With DFT (r2SCAN), we obtain for a (110)-oriented surface of Pd₆CuGa₂ [P4₂/mnm] a work function Φ of 4.69 eV.
Calculations on the (110) surface of MgZnSn2As4 [I-4] with r2SCAN+rVV10 yield a surface energy γ of 0.78 J/m2.
With RPBE, we obtain for the (111) surface of Zr4Ru7Ge6 [Im-3m] a ΔE_ads of undissociated N₂ at the RPBE level of -0.56 eV.
With DFT (r2SCAN), we obtain for a (101̄1)-oriented surface of GdAl₂Si₂ [P3̄m1] a surface energy γ of 0.85 J/m2.
Calculations on ordered Hf₀.₅Zr₁.₅Si [Fmm2] with r2SCAN+rVV10 yield an elastic shear modulus of 101 GPa and a tensile modulus of 243 GPa.
With DFT (r2SCAN), we obtain for Pr3Pd6Sb5 [Pmmn] an elastic shear modulus of 33 GPa and a tensile modulus of 89 GPa.
With DFT (r2SCAN), we obtain for GaTa₄Te₄Se₄ [F4̄3m] (remark: the magnetic order is undecided) a largest site-resolved magnetic moment of 0.14 Bohr magnetons, a J_s of 0.03 T and an absolute value of the spin polarization at E_F of 82 %.
With r2SCAN+rVV10, we obtain for K2HfO3 [P63/mcm] an elastic shear modulus of 46 GPa and a tensile modulus of 119 GPa.
Calculations on the (31-1) surface of Zr4N3 [C2/m] with DFT (r2SCAN) yield a work function Φ of 2.79 eV.
Calculations on Ni₂GaO₂(BO₃) [Pbam] with r2SCAN+U yield an atomic volume of 9.3 Å3/atom. Measurements on it find a volume of 9.27 Å³/atom (diffraction).
Calculations on SrGeTeO₆ [P312] with DFT (r2SCAN) yield a sulfidation energy with H₂S of -2.82 eV per H₂S.
With DFT (r2SCAN), we obtain for Ti₅Nb [Cm] a computed energy gap of 0.00 eV.
Calculations on a (001)-oriented surface of ScZr₂In [I4/mmm] with r2SCAN+rVV10 yield a surface energy γ of 1.65 J/m2.
With r2SCAN+U, we obtain for perovskite NdCrO₃ an elastic shear modulus of 100 GPa and a tensile modulus of 255 GPa.
Calculations on Sr₂SnO₄ [P4₂/ncm] with evGW0 from r2SCAN yield a smallest direct gap from eigenvalue self-consistent GW0 of 5.47 eV. Experiment gives Sr2SnO4 (Cmce) an optical gap of 4.6 eV (roughly, at an unstated temperature, by optical absorption).
Calculations on ScTaC [Pmmn] with r2SCAN+rVV10 yield an elastic shear modulus of 88 GPa and a tensile modulus of 217 GPa.
With DFT (r2SCAN), we obtain for Dy2Nb3Si4 [Pnma] a bulk modulus K of 145 GPa.
Calculations on LaYO₂ [R3̄m] with DFT (r2SCAN) yield an enthalpy of formation of -3.05 eV/atom.
With DFT (r2SCAN), we obtain for Ba₂SrIn₂O₆ [I4/mmm] an enthalpy of formation of -2.45 eV/atom.
With DFT (r2SCAN), we obtain for the (301) surface of Y2In3 [P4/mbm] a surface energy γ of 0.98 J/m2.
Calculations on AgSbP₂Te₆ [R3̄] with r2SCAN+rVV10 yield a magnetic moment of 0.00 μB/atom.
With r2SCAN+rVV10, we obtain for BaInP [Pnma] an enthalpy of formation of -0.96 eV/atom.
Calculations on ordered CdTe₀.₂₅Se₀.₇₅ [I4̄2m] with the study of doping limits (r2SCAN+rVV10, against HSE06's band edges) yield a p-type pinning level E_pin − E_VBM of -0.06 eV, an n-type doping limit below the conduction band minimum of -0.77 eV and a lower of the n-type and p-type doping limits of -0.77 eV.
With DFT (r2SCAN), we obtain for Al2IrO6 [P42/mnm] an enthalpy of formation of -2.15 eV/atom.
Calculations on AgAlO₂ [Pna2₁] with r2SCANh yield an enthalpy of formation of -2.13 eV/atom.
Calculations on a (100)-oriented surface of spinel Ni₂GeO₄ with r2SCAN+U (remark: with the H2O and NH3 split) yield an E_ads(H₂O) − E_ads(NH₃) on a metal or metalloid ion of -0.32 eV.
With the study of a defect in HSE06 (with r2SCAN+rVV10's lattice and size correction), we obtain for Mn on Mg's site in Mg2Al2Se3S2 [P-3m1] a HSE06 donor ionization energy of 2.23 eV and an ionisation energy of the defect's deepest level with respect to the nearer band edge (HSE06) of 0.21 eV.
Calculations on the Vac_{Cd}⁰ defect in Cd₃BeSe₄ [I4̄2m] (Cd-rich) with r2SCAN+rVV10 yield a ΔE_f of 3.53 eV.
With DFT (r2SCAN), we obtain for a (103)-oriented surface of VZn₂ [I4/mmm] a surface energy γ of 1.60 J/m2.
With the study of doping limits (r2SCAN, against HSE06's band edges), we obtain for Y₂HfO₅ [Pnma] an n-type doping limit below the conduction band minimum of 0.69 eV and a p-type pinning level E_pin − E_VBM of 1.94 eV.
Calculations on SmRhBi [Pnma] with DFT (r2SCAN) yield an atomic volume of 23.2 Å3/atom.
Calculations on the (100) surface of Ca6ZrO8 [Fm-3m] with DFT (r2SCAN) (remark: with the H2O split) yield an adsorption energy E_ads of H₂O on a surface metal or metalloid cation of -1.04 eV and an E_ads(H₂O) − E_ads(NH₃) on a metal or metalloid ion of -0.41 eV.